According to EAM (force field), Ni5Au3 (Cmmm) has a lowest zone-center optical phonon frequency (negative if imaginary) of 57.83 cm^-1.

According to r2SCAN, A15 V3Ga (ferromagnetic (111) planes stacked antiferromagnetically) (remark: doubtful) has a total magnetic moment per atom of 0.0 Bohr magnetons per atom.

According to MACE-MPA-0 (machine-learned potential), Sc3VN4 (P2/c) has a G_VRH of 145.9 GPa, a polycrystalline Young's modulus (Hill) of 358.4 GPa, a Hill-averaged Poisson ratio of 0.228, a polycrystalline longitudinal sound velocity of 9.363 km/s, a transverse elastic wave velocity in the polycrystal of 5.556 km/s and a Debye temperature derived from elastic moduli of 833.3 K.

According to r2SCAN, Fe7Al (I4/mmm) (remark: doubtful) has a stiffness matrix element C44 of 104.0 GPa, a m_L (most magnetic element) of 0.044 μB, a Hill-averaged Poisson ratio of 0.324, a polycrystalline longitudinal sound velocity of 5.941 km/s, a transverse elastic wave velocity in the polycrystal of 3.034 km/s and a Debye temperature derived from elastic moduli of 443.5 K.

At the LAK level, Ni3CuAl6 (P3m1) shows an electronic DOS in a window of about ±0.2 eV centered on the Fermi energy of 0.225 states/eV per atom.

According to vdW-DF, SrPtP6 (C2/m) has a G_VRH of 25.46 GPa, a polycrystalline Young's modulus (Hill) of 64.65 GPa, a Hill-averaged Poisson ratio of 0.270, a polycrystalline longitudinal sound velocity of 4.368 km/s and a transverse elastic wave velocity in the polycrystal of 2.454 km/s.

According to HSE06, TlSnSbBr6 (P312) (-3.6% (0001) biaxial strain) has an average volume per atom of 39 Å3/atom.

According to PBEsol, Si3Ge2Sn (I-4m2) has a heat of formation of 0.1 eV/atom.

At the HSE06 level, Pb3SnSeSTe2 (Cm) shows a computed energy gap of 0.9 eV.

According to PBEsol, Au5Bi (P2/m) has an incompressibility of 135 GPa.

According to HSE06, La3CuHfS7 (P6_3) (remark: doubtful: it relaxed to a cell whose proportions differ from the given one's by over 8%) has a computed energy gap of 3.0 eV.

According to PBEsol, PtAg2Au2 (Cm) (in the PtCd2Ag2 lattice) has an electronic DOS in a window of about ±0.2 eV centered on the Fermi energy of 0.324 states/eV per atom.

At the r2SCAN level, Bi2Sn3P6 (R3m) shows an electronic DOS in a window of about ±0.4 eV centered on the Fermi energy of 0.253 states/eV per atom.

At the HSE06 level, PdCoNi2Ge2 (P-6m2) shows an average volume per atom of 12 Å3/atom.

According to r2SCAN, Cs2Rb2Mg4Sb3As (I4mm) has a harmonic average of the effective mass of holes over crystal directions of 0.561 mₑ, a G_VRH of 12.69 GPa, a polycrystalline Young's modulus (Hill) of 31.53 GPa, a stiffness matrix element C11 of 52.66 GPa and a stiffness matrix element C12 of 6.57 GPa.

According to r2SCAN, NpSn3 (Pm-3m) has an average volume per atom of 26 Å3/atom. Experimentally, it has a volume of 24.77 Å³/atom (diffraction).